DFT results

Within PET-OMat-S (machine-learned potential), CaHfNi$_2$C$_2$ in P$\bar{4}$m2 (-3% isotropic strain within the (001) plane) is found to have an E$_{strained}$ − E$_{unstrained}$ of 29.75 meV/atom and an average in-plane stress (σ$_{xx}$ + σ$_{yy}$)/2 (tensile > 0) of -11.23 GPa. Mg$_2$TiGeO$_6$ in R3 was studied in PBE, where its elastic constant C$_{13}$ equals 82.60 GPa, its elastic constant C$_{33}$ equals 268.3 GPa, its elastic constant C$_{44}$ equals 74.75 GPa, its VRH Poisson's ratio equals 0.279, its longitudinal acoustic velocity (polycrystalline average) equals 8.067 km s⁻¹ and its S-wave velocity of the polycrystalline material equals 4.463 km s⁻¹. SrFI in P63/mmc was studied in PBEsol, where its elastic Debye temperature θ$_D$ equals 239.0 K. Within vdW-DF-cx, Sc3In2N5 in R-3m (remark: doubtful: it includes the strain energy of another functional's geometry) is found to have an E$_{form}$ of -1.4 eV/atom. NiAgIn in P3m1 was studied in revPBE, where its E$_{form}$ equals 0.1 eV/atom. marcasite-type OsP$_2$ in Pnnm was studied in PBE, where its longest Os bond length in the first coordination shell equals 2.397 Å. cubic perovskite LiNbO$_3$ was studied in PBE (remark: doubtful: it includes the strain energy of another functional's geometry), where its E$_{form}$ equals -2.4 eV/atom. Experimentally, LiNbO3 (R3c) has a formation enthalpy of -1338 kJ/mol. Within revTPSS, Hf3Nb3C2N4 in Cm is found to have an average DOS within approximately ±0.4 eV of the Fermi level of 0.334 states/eV per atom. Within optB88-vdW, 2H-WSe$_2$ is found to have a mean atomic volume of 21 A^3/atom. As measured, it has a volume of 20.15 Å³/atom (diffraction). Within LDA, InGa$_2$SbN$_4$ in P$\bar{4}$2m is found to have an average DOS within approximately ±0.2 eV of the Fermi level of 0.225 states/eV per atom, an elastic constant C$_{11}$ of 187.3 GPa, an elastic constant C$_{12}$ of 116.5 GPa, an elastic constant C$_{13}$ of 121.3 GPa, an elastic constant C$_{33}$ of 216.1 GPa and an elastic constant C$_{44}$ of -174.0 GPa. Within PBE, wurtzite InP is found to have an elastic constant C$_{33}$ of 120.2 GPa, an elastic constant C$_{44}$ of 25.94 GPa, a VRH Poisson's ratio of 0.278, a hardness (Vickers, empirical estimate) of 4.693 GPa, a longitudinal acoustic velocity (polycrystalline average) of 4.697 km s⁻¹ and a S-wave velocity of the polycrystalline material of 2.605 km s⁻¹. When InP (F-43m) is measured, the Poisson's ratio is 0.36. When InP (cubic, F-43m) is measured, the Knoop hardness is 430 kgf/mm². When InP (zincblende, F-43m) is measured, the longitudinal speed of sound is 5.13 km/s (300 K) and the transverse speed of sound is 3.1 km/s (300 K). α-MoB was studied in LDA, where its mean atomic volume equals 10 A^3/atom. When it is measured, the volume is 10.23 Å³/atom (diffraction). Within PBEsol, ZrSiC$_2$ in P6$_3$mc (remark: doubtful) is found to have an average high-frequency dielectric constant of 14.34 and an orientationally averaged refractive index in the long-wavelength limit of 3.787. Within PBE+D3(BJ), MoSSe in Cm (-1.2% biaxial strain in the (100) plane) is found to have a mean atomic volume of 18 A^3/atom. Within PBE+D3(BJ), Sb$_2$Se$_2$Te in R3m (cell parameters taken from Ga$_2$Se$_2$Te) is found to have an average DOS within approximately ±0.2 eV of the Fermi level of 0.222 states/eV per atom. Within PW91, InAlO$_3$ in R3c is found to have a directional harmonic mean hole mass ⟨1/m$_h$*⟩⁻¹ of 2.691 m_0. Within PBE0@PBE, Ga$_2$AlN$_3$ in P3m1 is found to have a calculated band gap E$_g$ of 4.1 eV. As measured, Ga2AlN3 (alloy, P63mc) has a band gap of 4.09 eV (film, photoluminescence peak). Within PBEsol, Si$_3$As$_4$ in P31c (-3.6% isotropic strain within the (0001) plane) is found to have a unit-cell parameter a of 9.679 Å, a c-axis lattice parameter of 7.427 Å, a density ρ of 4.232 g/cm3, an average nearest-neighbor distance ⟨d$_{NN}$⟩ of 2.350 Å, a minimum first-shell coordination distance d$_{min}$ of As of 2.340 Å and a longest As bond length in the first coordination shell of 2.428 Å. Within PBEsol, ScTaO$_4$ in Pc (at 3 GPa) (remark: without LO-TO splitting) is found to have a highest optical phonon frequency at Γ of 799 cm^-1. Ge$_2$N$_2$O in Cmc2$_1$ (+2.4% strain along [001], no Poisson relaxation) was studied in PBE, where its electron effective mass m* equals 0.31 m_0. Within PET-OMat-S (machine-learned potential), Na3Hg in Fm-3m (at 1.5 GPa) is found to have a lowest optical phonon frequency at Γ (imaginary shown as negative) of 71.76 cm^-1. Within WC, Sr$_2$MnFeO$_6$ in P4/mmm (under +2.25% shear between [110] and [001]) is found to have an average DOS within approximately ±0.2 eV of the Fermi level of 0.236 states/eV per atom, a spin polarisation in the vicinity of the Fermi level of 22.71 % and a maximum spin magnetic moment on a single atom of 2.736 μ_B. Within PBE, Ti2NbAlC2 in P3m1 (at 3 GPa) is found to have a mean atomic volume of 13 A^3/atom. Within PBE, HgZnSSe in R3m (+1% isotropic strain within the (0001) plane) is found to have an E$_{strained}$ − E$_{unstrained}$ of 1.022 meV/atom and an average in-plane stress (σ$_{xx}$ + σ$_{yy}$)/2 (tensile > 0) of 0.828 GPa. Within PBE, TaNbAsP in Imm2 (+0.8% biaxial strain in the (001) plane) is found to have a unit-cell parameter a of 3.417 Å, a b-axis length of 3.444 Å, a c-axis lattice parameter of 11.52 Å, a density ρ of 9.301 g/cm3, an average nearest-neighbor distance ⟨d$_{NN}$⟩ of 2.572 Å and a minimum first-shell coordination distance d$_{min}$ of Ta of 2.538 Å. PtZn$_3$Se$_3$Te in P4/mmm was studied in r²SCAN, where its mean atomic volume equals 20 A^3/atom. A sheet of CdHgBr4 (+1.6% uniaxial strain in its plane, at right angles to a shortest lattice vector) was studied in r²SCAN, where its VBM depth below vacuum equals 7.5 eV. Within PBE, LuNi$_9$Si$_4$ in I4/mcm is found to have a mean atomic volume of 12 A^3/atom. B2NSb in C2/m was studied in PET-OMat-S (machine-learned potential) (remark: doubtful: it includes the strain energy of another functional's geometry), where its E$_{form}$ equals 0.2 eV/atom. Ga$_2$B$_2$N$_3$P in P3m1 was studied in PBE+D3(BJ), where its unit-cell parameter a equals 2.631 Å, its c-axis lattice parameter equals 15.39 Å, its density ρ equals 4.211 g/cm3 and its average nearest-neighbor distance ⟨d$_{NN}$⟩ equals 1.886 Å. Bi$_2$S$_3$ in Pnma (+2% strain along [010], no Poisson relaxation) was studied in PET-MAD-S 1.6+D3(BJ) (machine-learned potential), where its E$_{strained}$ − E$_{unstrained}$ equals 2.508 meV/atom and its uniaxial stress σ (positive in tension) equals 1.569 GPa. KBa$_2$PCl$_2$ in P$\bar{6}$m2 was studied in PBE, where its calculated band gap E$_g$ equals 1.4 eV.